First-principles data

Crystal & Symmetry & Case & Method & Remark & Result & experimental value \\
\hline
Cd$_{2}$WGeO$_{6}$ & R3 & - & PET-OMat-S (machine-learned potential) & - & bulk modulus 90 GPa & - \\
Cu$_{2}$Nb$_{3}$S$_{6}$Te & Amm2 & - & PBEsol & - & density 5.569 g/cm³; mean distance to the nearest neighbour 2.366 Å; lattice constant a 7.817 Å; lattice constant b 9.812 Å; lattice constant c 5.643 Å; mean distance from the Cu site to its 2 nearest neighbours 2.302 Å & - \\
HfZr$_{3}$O$_{8}$ & Amm2 & under biaxial strain of -2% in the (001) plane & r²SCAN & doubtful & hole mass (harmonic mean over directions) 1.234 m_e & - \\
NiPt & R$\bar{3}$m & - & PBEsol & - & density of states within about 0.2 eV of the Fermi level 1.477 states/eV per atom; mean Fermi velocity 3.328 10⁵ m/s; spin polarisation near the Fermi level -63.84 %; largest spin moment on one atom 0.770 μB & Ni0.5Pt0.5 (alloy, Fm-3m): ordered moment 0.28 μB (for Ni, magnetic diffuse neutron scattering) \\
TaWMo$_{3}$N$_{5}$ & P3m1 & - & PET-OMAD-S (machine-learned potential) & - & shear modulus (Hill average) 135.2 GPa; Young's modulus (Hill average) 357.3 GPa; elastic constant C11 515.2 GPa; elastic constant C12 202.2 GPa; elastic constant C13 245.3 GPa; elastic constant C33 596.9 GPa & - \\
HfMoN$_{2}$ & P$\bar{6}$m2 & - & PET-OMAD-S (machine-learned potential) & - & lowest optical phonon at the zone centre (negative if imaginary) 123.9 cm⁻¹ & - \\
TaNiAl$_{2}$ & I4/mmm & at a pressure of 3 GPa & LDA & - & calculated band gap 0.00 eV & - \\
ReSSe & P6$_{3}$mc & - & PBE+D3(BJ) & - & lattice constant a 3.126 Å; lattice constant c 12.60 Å; density 9.260 g/cm³; mean distance to the nearest neighbour 2.435 Å; shortest distance from Se to its first shell of neighbours 2.578 Å; longest distance from Se to its first shell of neighbours 2.578 Å & - \\
Cs$_{2}$Sn$_{2}$Cl$_{3}$Br$_{3}$ & Pmm2 & under biaxial strain of +1.2% in the (001) plane & MS2 & - & hole mass (harmonic mean over directions) 0.145 m_e & - \\
orthorhombic plumbous chloride & - & under biaxial strain of +1.5% in the (010) plane & PET-MAD-S 1.6 (machine-learned potential) & - & volume 27.3 Å³/atom & unstrained PbCl2 (Pnma): volume 25.91 Å³/atom (diffraction) \\
calcite-type InBO3 & R-3c & - & r2SCAN+rVV10 & - & volume 10.4 Å³/atom & volume 10.36 Å³/atom (296 K, diffraction) \\
BaAlSiH & P3m1 & under biaxial strain of +1% in the (0001) plane & PBE & - & lattice constant a 4.372 Å; lattice constant c 5.175 Å; density 3.749 g/cm³; mean distance to the nearest neighbour 2.162 Å; shortest distance from Si to its first shell of neighbours 2.556 Å; longest distance from Si to its first shell of neighbours 2.556 Å & unstrained BaAlSiH (P3m1): a = 4.309 Å (powder) \\
SnSi$_{4}$C$_{5}$ & P3m1 & - & PBEsol & - & mean electron effective mass 0.33 m_e & - \\
GeBi2Te4 & R-3m & - & rVV10 & - & hole mass (harmonic mean over directions) 0.106 m_e; shear modulus (Hill average) 21.72 GPa; Young's modulus (Hill average) 54.02 GPa; elastic constant C11 72.14 GPa; elastic constant C12 17.89 GPa & - \\
ReO3-type tungstia & - & uniaxial [001] strain of -1.5% & PBEsol & - & density 7.062 g/cm³; mean distance to the nearest neighbour 1.891 Å; shortest distance from W to its first shell of neighbours 1.875 Å; longest distance from W to its first shell of neighbours 1.906 Å; mean transverse strain 0.105 % & unstrained WO3 (P21/c): density 7.27 g/cm³ \\
Zr$_{3}$TiO$_{8}$ & I$\bar{4}$2m & - & SevenNet-l3i5 (machine-learned potential) & - & volume 11.5 Å³/atom & - \\
MgO & Fm-3m & +1.5% uniaxial strain along [110] & PW91 & - & mean electron effective mass 0.34 m_e & - \\
ZrTaTi$_{2}$Ge$_{2}$Si$_{6}$ & C2 & - & PET-OMat-S (machine-learned potential) & without LO-TO splitting & highest zone-center phonon frequency 379 cm-1 & - \\
Ni$_{6}$SnGeSi & P$\bar{6}$ & - & PBE & - & density 8.189 g/cm³; mean distance to the nearest neighbour 2.343 Å; lattice constant a 6.309 Å; lattice constant c 3.362 Å; mean distance from the Ni site to its first shell of neighbours 2.629 Å & - \\
Mg$_{3}$Al & P6$_{3}$/mmc & - & r²SCAN & - & volume 20.5 Å³/atom & - \\
Sc$_{4}$YAl$_{2}$N$_{7}$ & R3m & at a pressure of 8 GPa & PBE & - & change in volume -3.648 % & - \\
Mo$_{3}$ZrNb$_{2}$N$_{6}$ & P3m1 & - & PBE & - & density of states within about 0.4 eV of the Fermi level 0.565 states/eV per atom & - \\
Li$_{2}$VSe$_{2}$ & Fmm2 & under biaxial strain of -1% in the (001) plane & PBEsol & - & lattice constant a 8.065 Å; lattice constant b 8.338 Å; lattice constant c 11.87 Å; density 3.709 g/cm³; mean distance to the nearest neighbour 2.503 Å; shortest distance from V to its first shell of neighbours 2.478 Å & - \\
P4SeS5 & Cm & - & PBEsol+D3(BJ) & - & calculated band gap 0.00 eV & - \\
TiGeO$_{4}$ & Cmmm & under biaxial strain of -2% in the (100) plane & PBE & - & static dielectric constant 239.2 & - \\
Na3V6N11 & P4bm & - & r2SCAN0 & - & calculated smallest direct gap 2.906 eV & - \\
NaAgCl2 & P-3m1 & - & HSE06@PBE & - & calculated band gap 3.08 eV & - \\
orthorhombic indium(II) sulfide & - & - & PET-MAD-S 1.6 (machine-learned potential) & - & lowest optical phonon at the zone centre (negative if imaginary) 40.66 cm⁻¹ & - \\
Mg2SnSiO6 & R3 & - & rigid-ion Morse (force field) & - & bulk modulus 163 GPa & - \\
pyrophanite (manganese metatitanate) & - & - & PBEsol & - & lattice constant a 5.089 Å; lattice constant c 14.14 Å; density 4.739 g/cm³; mean distance to the nearest neighbour 1.925 Å & a = 5.136, c = 14.279 Å (ilmenite, ceramic, 300 K, hexagonal setting, powder XRD), density 4.603 g/cm³ (pyrophanite (ilmenite type), from unit cell) \\
stannite Ag$_{2}$ZnSnTe$_{4}$ & - & uniaxial [001] strain of -4.5% & MACE-MPA-0 (machine-learned potential) & - & energy relative to the unstrained cell 3.964 meV/atom; uniaxial stress, positive in tension -0.794 GPa & - \\
CoNi$_{3}$Si$_{4}$ & R3 & +6.75% shear, axes [0001] and [11$\bar{2}$0] & PBE & - & mean distance to the nearest neighbour 2.336 Å; shortest distance from Si to its first shell of neighbours 2.319 Å; longest distance from Si to its first shell of neighbours 2.865 Å & - \\